DFT results

K2ZnSn2Se6 in P4/ncc, no. 130 / r²SCAN+rVV10, corrected for spin-orbit coupling / E_f: -0.86 eV/atom
columbite calcium metaniobate / r²SCAN0 / E_f: -3.16 eV/atom; vs experimental value: formation enthalpy -3.0807 eV/atom (298 K)
Tl2BiP2S7 in C2/c, no. 15 / r²SCAN-L / unit-cell parameter a: 23.330 Å / length of lattice vector b: 6.758 Å / lattice parameter c: 18.836 Å / unit-cell angle β: 120.57 deg
PbF2 in Fm-3m / MS2 / E_f: -2.24 eV/atom; vs experimental value: formation enthalpy -675.99 kJ/mol (β, 298.15 K)
Cs2CdSn3Se8 in P2_12_12_1, no. 19 / r²SCAN+rVV10 / volume per atom: 33.4 A^3/atom; vs experimental value: volume 33.44 Å³/atom (293 K, diffraction)
enargite-type copper(I) tetrathiophosphate, structure relaxed at the r²SCAN level / CAM-B3LYP / computed E_g: 5.10 eV
Ba4B11O20F in Cmc2_1, no. 36 / rev-vdW-DF2 / E_f: -2.83 eV/atom
bismuth tetrathiophosphate (BiPS4) in Ibca, no. 73 / B3LYP / computed minimum direct energy gap: 2.98 eV